Simulation summary

We ran DFT (PBE) on MgTe [P6_3mc] and found that its electron effective mass is 0.17 mₑ. When ScAlO3 [C2/m] is calculated with DFT (PBE), the electron effective mass is 1.36 mₑ. When Co3Ru3WTa [P4mm] (-1.5% biaxial strain in the (001) plane) is calculated with optB88-vdW, the average volume per atom is 13.0 A^3/atom. We ran PET-MAD-S 1.6 (machine-learned potential) on TaSi3C4 [P3m1] and found that its second-order elastic constant C44 is 104.3 GPa, its Poisson's ratio νH in the Hill approximation is 0.226, its longitudinal wave velocity of the polycrystalline aggregate is 8.271 km/s, its polycrystalline transverse sound velocity is 4.923 km/s and its Debye characteristic temperature from elastic data is 723.5 K. We ran DFT (PBE) on SnZn4SiO8 [I-4] (-1.5% biaxial strain in the (110) plane) and found that its theoretical VBM–CBM gap is 1.86 eV. When monoclinic Na2CO3 (+3% uniaxial strain along [001]) is calculated with PET-OMat-S (machine-learned potential), the average volume per atom is 12.2 A^3/atom. When unstrained Na2CO3 (C2/m) is measured, the volume is 11.56 Å³/atom (295 K, diffraction). When galena (PbS) [Fm-3m] is calculated with GW (G₀W₀@PBE), the theoretical direct band gap is 0.764 eV. Experimentally, PbS (Fm-3m) has a smallest direct gap of 0.41 eV (rocksalt, 300 K). We ran DFT-LDA on PtCoAl4 [I422] and found that its DOS near EF (about ±0.2 eV) is 0.556 states/eV per atom.